Q: What does PBEsol give for NiAgRh2 in I4/mmm (on the lattice of NiAgCu2)?
A: The density of states within about 0.2 eV of the Fermi energy is 1.478 states/eV per atom, the mean carrier speed at the Fermi energy is 2.928 10⁵ m/s, the largest atomic spin magnetic moment is 0.000 μ_B, the directionally averaged bare plasma frequency is 5.987 eV, the ab-plane unscreened plasma frequency is 6.269 eV and the c-axis Drude plasma frequency is 5.377 eV.

Q: What does PBEsol give for MgAuSn in P63mc?
A: The density of states within about 0.2 eV of the Fermi energy is 0.344 states/eV per atom, the directionally averaged bare plasma frequency is 6.015 eV, the ab-plane unscreened plasma frequency is 6.284 eV, the c-axis Drude plasma frequency is 5.438 eV, the mean ρ0 × λ over crystal directions is 13.53 10⁻¹⁶ Ω m² and the basal-plane ρλ is 12.64 10⁻¹⁶ Ω m².

Q: What does PBE give for hexagonal LaAuGe in P63mc (under biaxial strain of +1.5% in the (0001) plane) (remark: doubtful)?
A: The density of states within about 0.2 eV of the Fermi energy is 0.098 states/eV per atom.

Task: estimate the PBEsol result for tetragonal TiAl3 in P4/mmm.
Answer: density of states within about 0.2 eV of the Fermi energy 0.751 states/eV per atom, directionally averaged bare plasma frequency 5.162 eV, ab-plane unscreened plasma frequency 5.107 eV, c-axis Drude plasma frequency 5.270 eV, mean ρ0 × λ over crystal directions 9.666 10⁻¹⁶ Ω m² and basal-plane ρλ 9.791 10⁻¹⁶ Ω m²

Q: What does WC give for α-Sn in Fd-3m?
A: The density of states within about 0.2 eV of the Fermi energy is 0.080 states/eV per atom.

Q: What does r2SCAN give for rocksalt ZrC in Fm-3m (under biaxial strain of +1.5% in the (001) plane)?
A: The density of states within about 0.2 eV of the Fermi energy is 0.133 states/eV per atom, the directionally averaged bare plasma frequency is 3.193 eV, the ab-plane unscreened plasma frequency is 3.198 eV, the mean ρ0 × λ over crystal directions is 33.11 10⁻¹⁶ Ω m², the basal-plane ρλ is 32.87 10⁻¹⁶ Ω m² and the out-of-plane (c-axis) ρλ product is 33.59 10⁻¹⁶ Ω m².

Q: What does PW91 give for HfMoN2 in P-6m2 (on the lattice of HfNbN2)?
A: The density of states within about 0.2 eV of the Fermi energy is 0.635 states/eV per atom and the mean carrier speed at the Fermi energy is 2.912 10⁵ m/s.

Q: What does PBEsol give for hexagonal VTaB2 in P-6m2 (in the unit cell of VTaC2) (remark: doubtful)?
A: The density of states within about 0.2 eV of the Fermi energy is 0.157 states/eV per atom.

Q: What does PBEsol give for rhombohedral WNbC in R3m?
A: The density of states within about 0.2 eV of the Fermi energy is 0.590 states/eV per atom, the mean carrier speed at the Fermi energy is 5.062 10⁵ m/s, the Voigt–Reuss–Hill shear modulus is 82.20 GPa, the modulus of elasticity (Hill average) is 224.2 GPa, the stiffness matrix element C11 is 462.6 GPa and the stiffness matrix element C12 is 145.1 GPa.

Task: estimate the MS2 result for tetragonal CdSnS2 in P-4m2 (in the unit cell of CdZnS2) (remark: doubtful).
Answer: density of states within about 0.2 eV of the Fermi energy 0.219 states/eV per atom

Q: What does LDA give for Heusler YAu2In in Fm-3m?
A: The density of states within about 0.2 eV of the Fermi energy is 0.399 states/eV per atom and the mean carrier speed at the Fermi energy is 8.443 10⁵ m/s.

Q: What does PBEsol give for hexagonal TaW2CN2 in P-6m2?
A: The density of states within about 0.2 eV of the Fermi energy is 0.299 states/eV per atom, the Voigt–Reuss–Hill shear modulus is 252.0 GPa, the modulus of elasticity (Hill average) is 623.1 GPa, the stiffness matrix element C11 is 717.3 GPa, the stiffness matrix element C12 is 211.0 GPa and the stiffness matrix element C13 is 205.9 GPa.

Task: estimate the LDA (VWN) result for rhombohedral ZrTiSi in R3m.
Answer: density of states within about 0.2 eV of the Fermi energy 0.495 states/eV per atom and mean carrier speed at the Fermi energy 2.349 10⁵ m/s

Task: estimate the SCAN result for Au.
Answer: density of states within about 0.2 eV of the Fermi energy 0.274 states/eV per atom and mean carrier speed at the Fermi energy 13.90 10⁵ m/s

Measurements on V3Si (Pm-3n) find a Young's modulus of 213 GPa (ultrasonic), a C11 of 233.6 GPa (single crystal, 77 K, ultrasonic), a C12 of 120.9 GPa (A15, single crystal, 298 K) and a C44 of 80.9 GPa (300 K).
Task: estimate the PBEsol result for A15 V3Si in Pm-3n.
Answer: density of states within about 0.2 eV of the Fermi energy 1.520 states/eV per atom, Voigt–Reuss–Hill shear modulus 35.09 GPa, modulus of elasticity (Hill average) 99.67 GPa, stiffness matrix element C11 231.3 GPa, stiffness matrix element C12 197.1 GPa and stiffness matrix element C44 56.52 GPa

Task: estimate the LDA (VWN) result for trigonal ZrWN in P3m1.
Answer: density of states within about 0.2 eV of the Fermi energy 0.313 states/eV per atom and mean carrier speed at the Fermi energy 6.278 10⁵ m/s

Q: What does PBE give for orthorhombic OsB2 in Pmmn (under biaxial strain of +2.4% in the (010) plane)?
A: The density of states within about 0.2 eV of the Fermi energy is 0.230 states/eV per atom, the strain energy per atom is 20.30 meV per atom and the direction-averaged in-plane stress σip (positive for tension) is 14.14 GPa.

Q: What does r²SCAN+SOC give for hexagonal NbRh in P63/mmc?
A: The density of states within about 0.2 eV of the Fermi energy is 0.749 states/eV per atom and the mean carrier speed at the Fermi energy is 4.413 10⁵ m/s.

Measurements on unstrained TaHfC2 (alloy, Fm-3m) find a Young's modulus of 523.8 GPa.
Task: estimate the PBEsol result for tetragonal TaHfC2 in P4/mmm (in the unit cell of TaNbC2).
Answer: density of states within about 0.2 eV of the Fermi energy 0.258 states/eV per atom, mean carrier speed at the Fermi energy 8.045 10⁵ m/s, Voigt–Reuss–Hill shear modulus 249.3 GPa, modulus of elasticity (Hill average) 608.9 GPa, stiffness matrix element C11 675.1 GPa and stiffness matrix element C12 276.6 GPa

Task: estimate the PBEsol result for hexagonal WC in P-6m2 (+2.25% biaxial strain in the (10-10) plane, other dimensions held).
Answer: density of states within about 0.2 eV of the Fermi energy 0.140 states/eV per atom, directionally averaged bare plasma frequency 3.037 eV, mean ρ0 × λ over crystal directions 29.04 10⁻¹⁶ Ω m², strain energy per atom 31.91 meV per atom and direction-averaged in-plane stress σip (positive for tension) 21.14 GPa

Task: estimate the PBE result for AlB2-type TaB2 in P6/mmm.
Answer: density of states within about 0.2 eV of the Fermi energy 0.355 states/eV per atom and mean carrier speed at the Fermi energy 8.445 10⁵ m/s

Q: What does PBEsol give for hcp Zn?
A: The density of states within about 0.2 eV of the Fermi energy is 0.187 states/eV per atom and the mean carrier speed at the Fermi energy is 14.91 10⁵ m/s.

Q: What does PBE give for rocksalt HfN (at 3 gigapascals)?
A: The density of states within about 0.2 eV of the Fermi energy is 0.302 states/eV per atom and the mean carrier speed at the Fermi energy is 11.02 10⁵ m/s.

Task: estimate the r2SCAN result for shandite-type Ni3Sn2S2 in R-3m (+1.2% uniaxial deformation along [0001]).
Answer: density of states within about 0.2 eV of the Fermi energy 0.454 states/eV per atom, strain energy per atom 0.999 meV per atom and uniaxial stress σ (positive in tension) 1.600 GPa

When Ag (Fm-3m) is measured, the plasma energy is 9.12 eV (Drude model), the plasma energy is 9.2 eV (Drude plasma energy) and the plasma energy is 9 eV.
Q: What does r2SCAN give for hcp Ag in P63/mmc (started as hcp)?
A: The density of states within about 0.2 eV of the Fermi energy is 0.265 states/eV per atom, the mean carrier speed at the Fermi energy is 14.27 10⁵ m/s, the directionally averaged bare plasma frequency is 9.276 eV, the ab-plane unscreened plasma frequency is 9.301 eV, the c-axis Drude plasma frequency is 9.225 eV and the mean ρ0 × λ over crystal directions is 8.453 10⁻¹⁶ Ω m².

Task: estimate the PBEsol result for gray antimony (Sb) (remark: doubtful).
Answer: density of states within about 0.2 eV of the Fermi energy 0.082 states/eV per atom and directionally averaged bare plasma frequency 2.496 eV

Q: What does LDA give for body-centered cubic Rb (under biaxial strain of -1.6% in the (001) plane)?
A: The density of states within about 0.2 eV of the Fermi energy is 0.891 states/eV per atom and the mean carrier speed at the Fermi energy is 7.059 10⁵ m/s.

Q: What does r²SCAN+D3(BJ) give for tetragonal SrGa4 in I4/mmm?
A: The density of states within about 0.2 eV of the Fermi energy is 0.177 states/eV per atom.

Q: What does PBE give for tetragonal LaPt2B2C in I4/mmm?
A: The density of states within about 0.2 eV of the Fermi energy is 0.361 states/eV per atom.

Q: What does PBE give for hexagonal Lu in P63/mmc?
A: The density of states within about 0.2 eV of the Fermi energy is 1.711 states/eV per atom and the mean carrier speed at the Fermi energy is 2.953 10⁵ m/s.

Q: What does PBE+SOC give for hexagonal Ti2Ga in P63/mmc (under biaxial strain of -4.5% in the (0001) plane)?
A: The density of states within about 0.2 eV of the Fermi energy is 0.916 states/eV per atom.

Task: estimate the PBEsol result for AlB2-type ZrB2 in P6/mmm (+0.5% biaxial strain in the (10-10) plane).
Answer: density of states within about 0.2 eV of the Fermi energy 0.103 states/eV per atom, directionally averaged bare plasma frequency 4.442 eV, mean ρ0 × λ over crystal directions 22.72 10⁻¹⁶ Ω m², strain energy per atom 0.947 meV per atom and direction-averaged in-plane stress σip (positive for tension) 3.015 GPa